First-principles data

DSH predicts that AlKSeTe in P2221, No. 17 has a theoretical bandgap of 3.54 eV.
r²SCAN+D3(BJ) gives silver tricyanomethanide in Ima2, No. 46 (biaxial ε∥ = +0.8%, (010) plane) a length of lattice vector a of 7.904 angstrom, a b-axis lattice constant of 9.354 angstrom, a cell parameter along the c axis of 6.437 angstrom, a density of 2.763 g cm⁻³, a mean nearest-neighbour distance of 1.314 angstrom and a minimum first-shell coordination distance d_min of Ag of 2.119 angstrom. In the lab, AgC4N3 (Ima2) shows a = 8.008, b = 10.072, c = 6.228 Å (single crystal, 250 K, single-crystal X-ray diffraction, on the paper's own axes).
MACE-MPA-0 (machine-learned potential) predicts that PbSnMgTe3 in Imm2 (+2% biaxial strain in the (100) plane) has a strain energy of 5.432 meV atom⁻¹ and an avg. in-plane stress (+ = tension) of 1.324 GPa.
PBEsol gives CCr2Sc2Si2 in C2/m, No. 12 a theoretical bandgap of 0.00 eV.